Computed values

formula; space group; case; theory; remark; result; observed
La3Sn (221); Pm-3m, #221; -; GGA-PBE; -; surface energy per unit area 0.80 J/m2; -
CdTe (dopant: P, doping density: 10^17.75/cm³, growth: 1000 °C at anion share 0.65); -; -; VASP (PBEsol with hybrid band edges); -; "log10 p (cm^-3) 17.66; log10 of the compensating charge density in e/cm³ 16.31; chemical potential excess over saturation -0.259 eV"; -
HKMG stack (TaC gate, 2.5 nm HfO2 HK, 0.5 nm SiO2 IL, contact plane containing 1 Mo, O plane containing 3 N); -; -; GGA-PBE; -; work of separation (WoS) 6.44 J/m2; -
CuSe; P-3m1; (0001) surface; r²SCAN; -; surface energy per unit area 0.20 J/m2; -
Ni2Si2Sm; I4/mmm, #139; -; GGA-PBEsol; -; V/N 15.0 Å³/atom; volume = 15.30 Å³/atom (diffraction)
Br|Si2|H at +0.7% strain with 25×10¹² electrons per cm²; -; -; Quantum ESPRESSO (PBE, charged gate); -; electric-field-induced band gap shift 30 meV; -
Cs2O3Sn2; I2_13, #199; -; an optimally tuned hybrid (PBE-based); -; "optimally tuned α_SR 43.0 %; ⟨r²⟩ − ⟨r⟩² of the Wannier function used for tuning 1.95 Å²"; -
NbPS; Immm, #71; -; GGA-PBE; -; net magnetic moment μ 0.00 μB per atom; -
SnS (dopant: Na, doping density: 10^19.7/cm³, growth: 700 °C at anion share 1); -; -; VASP (PBEsol with hybrid band edges); -; "log10 p (cm^-3) 19.97; thermal ionisation energy of the acceptor 0.00140 eV; log10 of the compensating charge density in e/cm³ 15.04; log10 of the solubility limit in cm⁻³ 20.55; chemical potential excess over saturation -0.345 eV"; -
LaRhTi2; Cmcm, #63; -; r²SCAN; -; ΔE_f -0.44 eV/atom; -
CsKTl2Cl4; I4mm; -; r²SCAN; -; net magnetic moment μ 0.00 μB per atom; -
cation-initiated Ga3InSb4 on GaSb under +0% strain; -; -; GGA-PBEsol; -; barrier layer strain (absolute value) 1.64 %; -
RhSbS; Pmn21; (110) surface; r2SCAN+rVV10; -; surface energy per unit area 1.11 J/m2; -
chalcopyrite AgGaS2; I-42d; (110) surface; r2SCAN+rVV10; -; "semilocal IP 6.06 eV; CBM depth below vacuum (semi-local functional) 4.42 eV"; -
KLuSnO4; Pnma; -; r²SCAN; -; calculated band gap 2.46 eV; -
Lu2Os; I4/mmm, #139; -; GGA-PBE; -; net magnetic moment μ 0.00 μB per atom; -
DyNiIn; P-62m; -; r²SCAN; -; "mass density 9.40 g/cm^3; decomposition energy ΔE_d (compound minus competing phases) 5 meV per atom; DOS(E_F) 0.91 per eV per atom"; -
WS2, doped with 10^20.7 cm⁻³ Nb, grown at 800 °C with anion share 0.9; -; -; our DFT code (r2SCAN); an upper limit; log10 of the compensating charge density in e/cm³ 12; -
Pt2W (0001); P6_3/mmc, #194; -; r²SCAN; -; surface energy per unit area 1.46 J/m2; -
Hg impurity in Al14Ga19In3N36; -; -; HSE06 momentum matrix elements and transition energies; -; radiative electron capture coefficient 0.533 10⁻¹³ cm³/s; -
La3PtGe2; Pnma; (201) surface; r²SCAN; -; surface energy per unit area 0.95 J/m2; -
C-face 3C-SiC(111) with 1/3 ML each of CN, F and P under +2% strain; -; -; GGA-PBEsol; counted from the hydrogen-terminated face; surface stress increment -4.84 N/m; -
β-magnesium molybdate; -; -; NEVPT2; -; "d–d excitation energy to the ³T_2(F) state of nickel(II) 0.96 eV; position of the ³A_2(³F) → ³T_1(³F) band of Ni²⁺ 1.64 eV; Ni²⁺ ³A_2 → ³T_1(P) transition energy 3.27 eV"; -
ZrIrSn; P-62m; -; r²SCAN; -; ΔE_f -0.81 eV/atom; -